DFT results

Calculations on WC in P4/nmm, #129 with GGA-PBEsol yield a volume of 10.3 Å³/atom. When WC (P-6m2) is measured, the volume is 10.38 Å³/atom (diffraction).

With rVV10, we obtain for Pt₂RhCo₄Ni in P4/mmm, #123 a volume of 13.0 Å³/atom.

With LDA, we obtain for Y2CuAl in P4/mmm a volume of 20.7 Å³/atom.

With r²SCAN, we obtain for TlI-type SnS (biaxially strained by +2% in the (010) plane) a volume of 25.5 Å³/atom. Experimentally, unstrained SnS (Pnma) has a volume of 24.54 Å³/atom (diffraction).

With MACE-MPA-0 (machine-learned potential), we obtain for BaTa₂Se₂S₄ in Cm, #8 a volume of 28.4 Å³/atom.

With PET-OMAD-S (machine-learned potential), we obtain for Sc₄AuAg₂Cd in R3̄m, #166 a volume of 19.6 Å³/atom.

With SevenNet-l3i5 (machine-learned potential), we obtain for TaCoNi₂ in P4/mmm, #123 a volume of 12.3 Å³/atom.

With optB88-vdW, we obtain for TiSi2-type TiGe₂ a volume of 16.2 Å³/atom. Experiment gives it a volume of 15.97 Å³/atom (diffraction).

With GGA-PBEsol, we obtain for CuBC₄N₄ in P4̄3m, #215 a volume of 15.5 Å³/atom.

Calculations on Hf₄ScGaN₂ in P6̄m2, #187 with r²SCAN yield a volume of 16.4 Å³/atom.

Calculations on InGa₃P₂Sb₂ in Cmm2, #35 (uniaxial strain ∥ [100]: +3%) with r²SCAN yield a volume of 26.1 Å³/atom.

With PET-OMat-S (machine-learned potential), we obtain for Ag₉InSn₂ in P6̄m2, #187 (biaxially strained by +1.5% in the (0001) plane) a volume of 20.1 Å³/atom.

With HSE, we obtain for WZn₇ in Fm3̄m, #225 a volume of 14.7 Å³/atom.

Calculations on Ti₃NbO₈ in Cmmm, #65 with WC yield a volume of 9.5 Å³/atom.

Calculations on InAl₅As₅Sb in Cm, #8 (uniaxial strain ∥ [010]: +1.6%) with GGA-PBEsol yield a volume of 24.9 Å³/atom.

Calculations on VRu₂Zn in Fm3̄m, #225 with r²SCAN yield a volume of 13.2 Å³/atom.